Simulation summary

Task: estimate the PBEsol+SOC result for MgCoNi2N (space group P4/mmm).
Answer: calculated band gap 0.00 eV

Q: What does r2SCAN give for a neutral Sr-on-Sn antisite defect (Sr_Sn) in Sn2Sr6O (space group P21/c) (36-atom cell) (remark: doubtful: the moment doesn't fit the electron count, so bands are partly filled on this k-mesh)?
A: The net spin magnetic moment per cell is 3.256 μB and the largest on-site spin moment is 0.359 μB.

Task: estimate the PBEsol result for a neutral Ge vacancy defect (v_Ge) (site 2 of 12) in Ge3Si (space group Cm) (64-atom cell, Si-rich) (remark: doubtful).
Answer: defect formation energy 2.08 eV

Q: What does HSE12 give for Fe substituting for Ru in YRu4P2 (space group P42/mnm) (1 in 16)?
A: The density of states within about 0.4 eV of the Fermi energy is 0.343 states/eV per atom, the spin polarization near EF is -5.52 %, the net spin magnetic moment per cell is 6.521 μB and the largest on-site spin moment is 3.509 μB.

Task: estimate the r2SCAN result for a (001)-oriented film of NiWSi (about 10 Å thick (on the ordered crystal's own axes)).
Answer: density of states within about 0.2 eV of the Fermi energy 0.564 states/eV per atom

Task: estimate the vdW-DF-cx result for Ag substituting for Pd (Ag_Pd) in AlInNi2Pd2Ti2 (space group P-4m2) (1 in 8).
Answer: density of states within about 0.4 eV of the Fermi energy 0.760 states/eV per atom

Q: What does r2SCAN give for C substituting for Ge (C_Ge) (site 5 of 5) in Sn3Ge5Si4 (space group Cm) (1 in 15) (remark: doubtful)?
A: The substitutional energy is 1.98 eV.

Task: estimate the EAM (force field) result for Cu4Ni4Pt (space group I4/mmm).
Answer: VRH shear modulus G 71.55 GPa, VRH-averaged elastic modulus E 188.2 GPa, C11 280.6 GPa, C12 77.37 GPa, C13 145.1 GPa and C33 227.7 GPa

Q: What does HISS give for W2VSi6 (001) (space group C222) (12.9 Å film)?
A: The density of states within about 0.2 eV of the Fermi energy is 0.245 states/eV per atom.

Task: estimate the HSEsol+SOC result for HgCu2SiS4 (100) (space group I-42m) (8.1 Å film).
Answer: calculated band gap 0.00 eV

Q: What does OFR2 give for Sc8P3S4 (space group C2/m)?
A: The density of states within about 0.4 eV of the Fermi energy is 0.418 states/eV per atom.

Task: estimate the r2SCAN result for Rh2SrBa3H10 (space group Pmm2).
Answer: ΔH_mix relative to Sr2RhH5 (I4mm) and Ba2RhH5 (I4mm) 7.397 meV per atom

Q: What does r²SCAN+D3(BJ)-ATM give for a neutral Al interstitial (Al_i) in PdHfSi (space group Pnma) (24-atom cell)?
A: The calculated energy gap between occupied and unoccupied states is 0.000 eV.

Task: estimate the rev-vdW-DF2 result for a neutral W vacancy defect (v_W) (site 2 of 2) in W3NbS6Se2 (space group P-6m2) (36-atom cell).
Answer: density of states within about 0.4 eV of the Fermi energy 0.310 states/eV per atom

Q: What does r²SCAN+D4 give for CuSeO4 (space group C2/c)?
A: The largest on-site spin moment is 0.697 μB.
When CuSeO4 (Pnma) is measured, the ordered moment is 0.9 μB (for Cu, give or take 0.1, at 7.2 K, by neutron diffraction, on a powder).

Q: What does HSE06 give for Ca substituting for Ti (Ca_Ti) in ramsdellite TiO2 (space group Pnma) (25% Ca) (remark: doubtful)?
A: The calculated maximum bandgap in the neighbourhood of the Fermi energy is 1.873 eV.
In experiments on undoped TiO2 (phase not stated), the band gap is 3.05 eV (above 800 K).